Relaxed structures from a DFT study of Co on Ga's site in GaN (P63mc)

They can include metastable forms and reference structures, such as a clean host or a free molecule. Learned potentials proposed many of the starting structures, and made any amorphous part.

A periodic cell (CoGa35N36, charge +1, net moment 3 μB), relaxed in DD-RSH-CAM with forces of up to 0.16 eV/Å left:
72
Lattice="9.5516 0 0 4.7758 8.2719 0 0 0 10.3689" pbc="T T T"
Ga 3.199 1.866 0.012
Ga 6.37 1.873 0.02
Co 9.566 1.862 0.016
Ga 4.792 4.608 0.004
Ga 7.968 4.608 0.003
Ga 11.164 4.6 0.007
Ga 6.381 7.35 0.005
Ga 12.756 7.335 0.015
Ga 9.565 7.355 0.007
N 9.544 1.827 1.942
N 3.181 1.838 1.951
N 6.364 1.839 1.956
N 4.777 4.592 1.951
N 7.961 4.593 1.951
N 11.143 4.588 1.951
N 6.371 7.347 1.951
N 12.736 7.343 1.955
N 9.555 7.351 1.953
Ga 1.593 0.905 2.595
Ga 4.772 0.913 2.598
Ga 7.947 0.904 2.598
Ga 3.187 3.677 2.598
Ga 6.368 3.679 2.599
Ga 9.546 3.676 2.595
Ga 4.779 6.427 2.597
Ga 7.965 6.432 2.594
Ga 11.14 6.426 2.597
N 1.597 0.92 4.545
N 4.782 0.921 4.548
N 7.965 0.919 4.543
N 3.192 3.679 4.546
N 6.376 3.679 4.548
N 9.558 3.676 4.546
N 4.785 6.436 4.546
N 7.967 6.436 4.545
N 11.151 6.434 4.546
Ga 3.191 1.842 5.177
Ga 6.374 1.842 5.178
Ga 9.556 1.839 5.175
Ga 4.783 4.598 5.181
Ga 7.965 4.599 5.181
Ga 11.152 4.597 5.179
Ga 6.375 7.351 5.181
Ga 9.559 7.353 5.18
Ga 12.743 7.351 5.179
N 3.186 1.836 7.138
N 6.372 1.836 7.14
N 9.555 1.835 7.136
N 4.779 4.592 7.138
N 7.963 4.594 7.139
N 11.146 4.592 7.137
N 12.74 7.35 7.139
N 6.371 7.35 7.139
N 9.556 7.35 7.137
Ga 7.965 0.914 7.748
Ga 1.596 0.914 7.757
Ga 4.779 0.915 7.759
Ga 3.187 3.676 7.768
Ga 6.371 3.677 7.767
Ga 9.555 3.678 7.761
Ga 4.78 6.43 7.766
Ga 7.965 6.433 7.768
Ga 11.147 6.431 7.765
N 1.589 0.933 9.723
N 4.787 0.922 9.724
N 7.967 0.92 9.738
N 3.197 3.685 9.728
N 6.378 3.684 9.727
N 9.564 3.67 9.719
N 4.787 6.441 9.726
N 7.974 6.443 9.728
N 11.154 6.44 9.727
